Computed values

LiAgIn2Te4 (I-4); PBEsol; theoretical min. direct gap 0.814 eV
K2NaLiZn2Se4 (C222); LDA; volume 22.6 Å³ per atom
TiTe4 (P4/mcc); r2SCAN (remark: without LO-TO splitting); maximum zone-center phonon frequency (no LO-TO splitting) 241 1/cm
Cd3SSe2 (Imm2); EV93; theoretical min. direct gap 1.379 eV
LaYCuZn (F-43m); SOGGA; formation energy from the elements -0.17 eV per atom
BaSrInAsO6 (F-43m); MS-B86bl; volume 13.2 Å³ per atom
NbO (Pm-3m), +0.5% uniaxial strain along [111]; HSE06; volume 12.4 Å³ per atom; vs lab value: unstrained NbO (Pm-3m): volume = 12.44 Å³/atom (diffraction)
KNbS3 (R-3); PBEsol; bulk modulus K 27 GPa
Ti6O (P-31m); GFN1-xTB (tight binding); volume 15.8 Å³ per atom; vs lab value: volume = 15.43 Å³/atom (diffraction)
SrNiSi2 (R-3m); PBEsol; minimum optical phonon frequency ω_min at the Γ point (imaginary modes negative) 127.6 1/cm; phonon-limited basal-plane resistivity at room temperature 12.25 μΩ·cm; phonon-induced electrical resistivity in the c direction at room temperature 26.52 μΩ·cm; electron-phonon coupling constant λ 0.270; electron mean free path (EMFP) at room temperature 11.46 nm
V8Rh (I4/mmm); PBEsol; formation energy from the elements -0.18 eV per atom
In5Sb3As2 (C2); PET-OMAD-S (machine-learned potential); bulk modulus K 46 GPa
Li2SiS3 (Cmc21), at 6 GPa; r2SCAN; volume 17.4 Å³ per atom
NaAgSe (P63/mmc); PBEsol; volume 21.9 Å³ per atom
Mn4Al4Si3Ge (I4mm); LDA; D(E) averaged from about 0.4 eV below to about 0.4 eV above EF 0.623 states/eV per atom; spin polarisation near the Fermi level -39.37 %; largest single-site spin moment (m_max) 1.728 Bohr magnetons
PdF4 (Fdd2), +2.4% biaxial strain in the (001) plane, other dimensions held; optB88-vdW; theoretical min. direct gap 0.833 eV
NaSrZnBi (F-43m); PBEsol; minimum optical phonon frequency ω_min at the Γ point (imaginary modes negative) 56.71 1/cm
Ag2SiS3 (Cc), -3% uniaxial strain along [010]; MS0; volume 21.1 Å³ per atom
CuGaI4 (I-4), at 1.5 GPa; HSE06; theoretical min. direct gap 3.004 eV
K2AgF3 (Immm); r²SCAN+SOC (remark: doubtful); direction-averaged hole mass mh (harmonic mean) 2.328 m_0
Cs2PdF6 (P-3m1); PBEsol (remark: without LO-TO splitting); maximum zone-center phonon frequency (no LO-TO splitting) 570 1/cm
BaCuSn3 (I4mm); AM05; minimum optical phonon frequency ω_min at the Γ point (imaginary modes negative) 64.09 1/cm
BaSrPdMg (R3m); PBEsol; electrical resistivity at 300 K 43.5 μΩ·cm
MgYScPt2 (I-4m2), +1% biaxial strain in the (001) plane; r2SCAN; ε⊥ (normal to the (001) plane) -0.893 %
MgPbS2 (P6_3mc); rVV10; me* 0.41 m_0
YScAl6 (P-6m2); PBEsol; bulk modulus K 80 GPa
BeCdSi2P4 (I-4); PBEsol; εs 12.4
MgZnGe (F-43m); HSE06; bulk modulus K 61 GPa
RbCd4P2As (R-3m); MACE-MPA-0 (machine-learned potential); minimum optical phonon frequency ω_min at the Γ point (imaginary modes negative) 37.12 1/cm
CdB2O4 (Cccm), -1.6% uniaxial strain along [100]; r2SCAN; volume 9.3 Å³ per atom
Zr2WNi (P4/mmm); r2SCAN; volume 17.6 Å³ per atom
Cs5CuO2Te (P4/mmm), at 1.5 GPa; r2SCAN; a 5.832 angstrom; unit cell dimension c 9.373 angstrom; mass density 4.624 g/cm^3; mean nearest-neighbour (NN) spacing 2.652 angstrom; shortest Cs nearest-neighbour distance 2.910 angstrom; longest center-to-vertex distance in the Cs coordination polyhedron 2.935 angstrom